Calculations on the (010) surface of NbTiO4 (space group Cmmm) (6.8 Å film) with DFT-PBE yield a work function of 4.15 eV.
With DFT-r2SCAN, we obtain for the ditantalum silicide (101) surface (space group I4/mcm) (d_slab = 9.7 Å) a work function of 3.98 eV.
With DFT-PBE, we obtain for the (11-20) surface of TiNbCN (space group R3m) (9.2 Å film) a work function of 3.55 eV.
With r2SCAN+rVV10, we obtain for the (11-20) surface plane of tungsten molybdenum nitride WMoN2 (space group P-6m2) (d_slab = 5.7 Å) a work function of 4.57 eV.
With DFT-PBEsol, we obtain for the (100) surface plane of lithium tin antimonide LiSnSb (space group Cmc21) (d_slab = 4.3 Å) a work function of 3.80 eV.
With DFT (LDA), we obtain for a (110) surface slab of RuFe intermetallic (ca. 8 Å thick, outermost ruthenium exchanged for nickel) a work function of 4.49 eV.
With DFT (LDA), we obtain for the AsNb2P (010) surface (space group Cm) (d_slab = 8.5 Å) a work function of 4.41 eV.
In the lab, Fe (bcc, Im-3m) shows a work function of 4.81 eV (single crystal, (111) face, photoemission). Calculations on the (111) surface of Fe (space group Fm-3m) (7.9 Å film) with DFT-PBEsol (remark: doubtful) yield a work function of 5.30 eV.
Experiment gives FeTe (P4/nmm) a work function of 4.43 eV (film, 10 layers, (001) face, UPS). Calculations on an isolated sheet of tetragonal iron telluride (space group P4/nmm) (3L) with PBE+D3(BJ) yield a work function of 4.31 eV.
With DFT-r2SCAN, we obtain for the (010) surface plane of ruthenium nickel germanide RuNiGe2 (space group Pmc21) (d_slab = 12.3 Å) a work function of 4.30 eV.
Calculations on the (110) surface of Ni3Sn4 (space group C2/m) (7.6 Å film) with DFT-PBEsol yield a work function of 4.54 eV.
With DFT-r2SCAN, we obtain for the (0001) surface plane of ScCd3 intermetallic (space group P63/mmc) (d_slab = 4.8 Å) a work function of 4.06 eV.
With PBE+D3, we obtain for the (10-11) surface plane of NaIn2 intermetallic (space group P6/mmm) (d_slab = 5.5 Å) a work function of 3.36 eV.
As measured, the (001) surface of Au (Fm-3m) has a work function of 5.47 eV (fcc, single crystal, (001) face). Calculations on the (001) surface of Au (space group Fm-3m) (6.2 Å film) with DFT-r2SCAN yield a work function of 5.15 eV.
Calculations on the (010) surface plane of hafnium tantalum niobium carbide HfTaNbC3 (space group Imm2) (d_slab = 9.0 Å) with DFT-PBEsol yield a work function of 3.53 eV.
Calculations on the (001) surface of V2NbTa2C5 (space group Immm) (7.7 Å film) with DFT-r2SCAN yield a work function of 4.11 eV.
With DFT-r2SCAN, we obtain for the (10-10) surface plane of niobium rhenium silicide NbReSi (space group P-62m) (d_slab = 5.9 Å) a work function of 4.48 eV.
As measured, ZnO (wurtzite, P63mc) has a work function of 4.5 eV (nominal, varies with doping and surface). With DFT-PBEsol, we obtain for the rock-salt zinc oxide (110) surface (d_slab = 7.5 Å) a work function of 5.01 eV.
With DFT-PBEsol, we obtain for the (110) surface plane of Nb2Mo3 intermetallic (space group I4/mmm) (d_slab = 4.5 Å) a work function of 4.42 eV.
With r2SCAN+rVV10+SOC, we obtain for the (10-10) surface plane of AuCuSn2 intermetallic (space group P-3m1) (d_slab = 3.7 Å) a work function of 4.52 eV.
Experiment gives Lu (P63/mmc) a work function of 3.14 eV (thermionic). Calculations on the (0001) surface of Lu (space group P63/mmc) (10.9 Å film) with DFT-r2SCAN yield a work function of 3.45 eV.
With DFT-PBE, we obtain for the (11-20) surface plane of cobalt germanide Co3Ge2 (space group P-6m2) (d_slab = 7.7 Å) a work function of 4.79 eV.
In experiments on SrAl4 (body-centred tetragonal, I4/mmm), the work function is 3.05 eV (film, (001) face, UPS secondary electron cutoff). With DFT-PBE, we obtain for the (100) surface plane of SrAl4 intermetallic (space group I4/mmm) (d_slab = 6.6 Å) a work function of 3.46 eV.
Calculations on the (001) surface of ThB12 (space group Fm-3m) (11.3 Å film) with DFT-PBEsol yield a work function of 4.99 eV.